r2SCAN run on LaPtGa₂Al (space group Imm2) finished: atomic volume = 20 Å3/atom
r²SCAN+rVV10 run on AgScTe₂ (space group R3m) finished: atomic volume = 29 Å3/atom
r2SCAN run on YIrP (space group I41md) finished: atomic volume = 19 Å3/atom
r²SCAN+U+rVV10 run on KSn₂VF₈ (space group P-1) finished: atomic volume = 15 Å3/atom
r2SCAN run on Ti₂TaRh₅ (space group Pbam) finished: atomic volume = 15 Å3/atom
r2SCAN run on Pt₂AgIn (space group P4/mmm) finished: atomic volume = 17 Å3/atom
r²SCAN+U run on BaScPuO₆ (space group P-31c) finished: atomic volume = 17 Å3/atom
r2SCAN run on Zr₆GaTe₂ (space group P-62m) finished: atomic volume = 22 Å3/atom
r2SCAN run on ErRhSn (space group P-62m) finished: atomic volume = 20 Å3/atom; vs measured: volume 20.32 Å³/atom (diffraction)
r²SCAN+rVV10 run on PtS₆Cl₂ (space group P-1) finished: atomic volume = 23 Å3/atom
r²SCAN+rVV10 run on SrLa₃P₄ (space group P2/c) finished: atomic volume = 28 Å3/atom
r2SCAN run on Mg₂Au₆ZnAl (space group P-1) finished: atomic volume = 17 Å3/atom
r2SCAN run on Y₃CuSn₂ (space group Pnma) finished: atomic volume = 26 Å3/atom
r2SCAN run on Sc₃Zr₃MnBi₂ (space group P-62m) finished: atomic volume = 23 Å3/atom
r²SCAN+U run on SrUVO₆ (space group P312) finished: atomic volume = 15 Å3/atom
r²SCAN+rVV10 run on Tl₃PuBr₂Cl₆ (space group C2/m) finished: atomic volume = 32 Å3/atom
r2SCAN run on La₄Au₂O₉ (space group Pbcn) finished: atomic volume = 16 Å3/atom; vs measured: volume 15.46 Å³/atom (diffraction)
r2SCAN run on Co₃Ge₄ (space group Pnma) finished: atomic volume = 14 Å3/atom
r²SCAN+rVV10 run on Ag₂Te₂Se₅ (space group Ima2) finished: atomic volume = 28 Å3/atom
r2SCAN run on TlPbAlF6 (space group Imma) finished: atomic volume = 16 Å3/atom
r²SCAN+U run on Tl₂BaFe₃F₁₂ (space group C2/m) finished: atomic volume = 16 Å3/atom
r2SCAN run on LaRh₅SbP₂ (space group P4/mmm) finished: atomic volume = 18 Å3/atom
r²SCAN+rVV10 run on Bi₂GaS₄Cl (space group C2/m) finished: atomic volume = 23 Å3/atom
r²SCAN+U+rVV10 run on K₂TlMnBr₆ (space group P-1) finished: atomic volume = 31 Å3/atom
r2SCAN run on MnPdAu2 (space group P4/mmm) finished: atomic volume = 16 Å3/atom
r2SCAN run on Ba3SrAg4 (space group Pmm2) finished: atomic volume = 35 Å3/atom
r2SCAN run on Sc₃HfAl₈ (space group R3m) finished: atomic volume = 18 Å3/atom
r²SCAN+rVV10 run on monofluorosilane (space group P2₁/c) finished: atomic volume = 12 Å3/atom
r2SCAN run on Sc4Cu2AgAl (space group R-3m) finished: atomic volume = 18 Å3/atom
r2SCAN run on vanadium dioxide fluoride (space group P1) finished: atomic volume = 12 Å3/atom
r²SCAN+rVV10 run on KCuMnTe₃ (space group P2₁/m) finished: atomic volume = 28 Å3/atom
r2SCAN run on Mn₂Fe (space group Cmcm) finished: atomic volume = 13 Å3/atom